Compound  Symmetry  System  Functional  Remark  Maximum zone-center phonon frequency (no LO-TO splitting) [cm^-1]  expt.
In2GaPAs2  Imm2  -  DFT (PBE)  without LO-TO splitting  303  -
Pb₂SSe  -  free-standing 2D crystal  DFT (PBE)  without LO-TO splitting  236  -
Ba₂LaNbO₆  C2/m  -  DFT (PBE)  without LO-TO splitting  732  -
Ga₂In₂N₃Sb  P1  -  SevenNet-l3i5 (machine-learned potential)  without LO-TO splitting  549  -
HfZr4O10  I4/m  -  SevenNet-l3i5 (machine-learned potential)  without LO-TO splitting  623  -
MgTe (magnesium telluride)  P6₃mc  -  WC  without LO-TO splitting  289  -
Ca₆GeSr  P4/mmm  -  SevenNet-0 (machine-learned potential)  without LO-TO splitting  169  -
GeHfNi  F4̄3m  ε_biax = -2% in the (001) plane  MACE-MPA-0+D3(BJ) (machine-learned potential)  without LO-TO splitting  244  -
Al₃GaP₄  P4̄3m  uniaxially strained by +1.5% along [001], zero transverse strain  DFT (PBEsol)  without LO-TO splitting  427  -
MgN₂  I4/mmm  -  DFT-LDA  without LO-TO splitting  1497  -
NiAs-type nickel(II) telluride  P6₃/mmc  -  DFT-LDA  without LO-TO splitting  221  -
BiSSbTe₂  -  free-standing 2D crystal, +4.5% in-plane biaxial strain  MACE-MPA-0+D3(BJ) (machine-learned potential)  without LO-TO splitting  256  -
MgSe₂Zn  P3m1  -  SevenNet-0 (machine-learned potential)  without LO-TO splitting  292  -
S₂Se₅Zn₇  R3m  -  Stillinger-Weber (force field)  without LO-TO splitting  455  -
Hg₂LiSi₂  P4/mbm  -  MACE-MPA-0 (machine-learned potential)  without LO-TO splitting  314  -
CoFe₇  C2/m  -  EAM (force field)  without LO-TO splitting  318  -
cubic potassium antimonide  Fm3̄m  at 3 GPa  PBE+D3  without LO-TO splitting  138  -
Pb2ScTaO6  P4/mmm  -  DFT (PBEsol)  without LO-TO splitting  762  Pb2ScTaO6 (Fm-3m): highest zone-centre phonon 823 cm⁻¹ (single crystal, Raman scattering)
CrSi2-type tantalum digermanide  -  -  DFT (PBEsol)  without LO-TO splitting  252  -
Cu2O  Pn-3m  +2.25% shear strain between [001] and [110]  revPBE  without LO-TO splitting  594  unstrained Cu2O (cuprite, Pn-3m): highest zone-centre phonon 605 cm⁻¹ (single crystal, infrared reflectance with Kramers-Kronig transformation)
AsB₄PSb₂  P4̄2m  -  PET-MAD-S 1.6 (machine-learned potential)  without LO-TO splitting  738  -
Zr3Si5C8  P3m1  +2% uniaxial strain along [0001], other dimensions held  DFT (PBE)  without LO-TO splitting  822  -
Br₈HfTi  P2  -  SevenNet-l3i5+D3(BJ) (machine-learned potential)  without LO-TO splitting  324  -
SnSi7C8  P3m1  -  DFT (PBE)  without LO-TO splitting  918  -